DFT results

* tetragonal Ca₂ScNbO₆ [I4/m]: revPBE (remark: doubtful) me* 1.01 m₀
* orthorhombic NaH₂N, +4.5% uniaxial strain along [001]: PET-OMAD-S (machine-learned potential) volume 12 A^3/atom; vs measured: unstrained NaH2N (Fddd): volume 11.79 Å³/atom (diffraction)
* TaSnSe₄, sheet, +2% biaxial strain in its plane: PBEsol density of states within about 0.2 eV of the Fermi energy 0.458 states/eV per atom
* scandium aluminate (ScAlO₃), sheet: HSE06 computed energy band gap 3.8 eV
* rhombohedral AlGaS₃ [R3c]: RPBE harmonic mean of the directional hole effective masses 0.650 m₀
* WMoO6 [P21/m]: rev-vdW-DF2 volume 13 A^3/atom
* rhombohedral rubidium hexafluorobromate (RbBrF₆) [R-3], on the lattice of CsBrF6: PBE0@PBE computed energy band gap 6.1 eV
* HgSiN2 [P3m1], at 10 GPa: r2SCAN volume 12 A^3/atom
* gamma-Nb₄N₃, +2% biaxial strain in the (001) plane: MACE-MPA-0 (machine-learned potential) volume 12 A^3/atom
* orthorhombic VSeO₅ [Pnma]: WC highest spin moment of any atom 0.994 μB
* hexagonal Lu₂CoIn₃ [P6₃/mmc], -1.2% uniaxial strain along [0001]: PBEsol net magnetization 0.0 μB per atom
* trigonal PbZnNCl [P3m1]: LDA E_form -0.3 eV atom⁻¹